crystal & symmetry & system & experiment & theory & remark & result \\
\hline
Br6 Cs1 In2 Li1 & F$\bar{4}$3m & - & - & r²SCAN & - & net magnetization 0.00 μ_B/atom \\
B2 PdAl & - & - & density 7.812 g/cm³ (cubic, phase stable above 1128 K, X-ray) & PBE & - & D$_{calc}$ 7.61 g cm⁻³; energy above the lowest-energy combination of other phases 39 meV/atom; energy of cohesion 4.44 eV per atom; DOS at E$_F$ 0.32 per eV per atom \\
Y2Cu3Be14 & R3m & - & - & PBE & - & enthalpy of formation -0.15 eV per atom \\
Ba1 Hg1 O2 & R$\bar{3}$m & start: r²SCAN & - & GW (G0W0@r2SCAN) & - & computed VBM–CBM gap 4.62 eV \\
Al2O3 & Pna21 & - & density 3.72 g/cm³ (κ); Al2O3 (phase not stated): cohesive energy 6.389 eV per atom (atomization enthalpy at 298 K, thermochemical cycle) & r²SCAN & - & D$_{calc}$ 3.77 g cm⁻³; energy above the lowest-energy combination of other phases 24 meV/atom; energy of cohesion 6.43 eV per atom \\
RbSeBr3 & P21/m & - & - & r2SCAN+rVV10 & - & net magnetization 0.00 μ_B/atom \\
Mn2 Ni1 P1 & P4/nmm & - & - & r2SCAN+rVV10 & - & net magnetization 0.40 μ_B/atom \\
Mo3 S10 W2 & Cm & - & Mo0.6W0.4S2 (alloy, P63/mmc): optical gap 1.83 eV (film, 5.2 nm, A exciton peak in optical transmission) & HSE06 & - & computed VBM–CBM gap 1.48 eV \\
Bi1 I1 O2 Sr1 & I4mm & - & - & r2SCAN+rVV10 & - & enthalpy of formation -2.01 eV per atom \\
Cu3 Li5 S4 & P3m1 & - & - & r2SCANh & - & enthalpy of formation -1.00 eV per atom \\
half-Heusler MnPdSb & F-43m & transition: Curie & - & PBE linear response & - & θ$_{CW}$ (linear response) 937 K \\
Na2AuSb & Cmcm & - & volume 25.62 Å³/atom (diffraction) & HSE06 & - & average volume per atom 26.1 Å^3/atom \\
Al3SbSe4 & C2/m & start: r²SCAN & - & G0W0@r2SCAN & - & minimum direct gap from r²SCAN-based G₀W₀ 3.00 eV; G₀W₀/r²SCAN gap difference E$_g$(direct) − E$_g$(fundamental) 0.45 eV \\
delta3-molybdenum mononitride & - & - & MoN (phase not stated): formation enthalpy -70 kJ/mol & r²SCAN & - & enthalpy of formation -0.51 eV per atom \\
Pd6As2Se11 & P1 & - & - & r²SCAN & - & enthalpy of formation -0.29 eV per atom \\
Ho2 O7 V2 & Fd$\bar{3}$m & - & - & r2SCAN+U & 4f moments left out & largest atomic magnetic moment 0.84 Bohr magnetons; μ_0M_s 0.19 T; magnetic energy difference ΔE = E$_{other}$ − E$_{FM}$ (lowest-energy other order) 8 meV per magnetic atom \\